C6H8Br2O2S (P-1): calculated and measured properties

Volume
- calculated, r2SCAN+rVV10: 11.9 Å³/atom
- expt.: 12.26 Å³/atom (100 K, diffraction)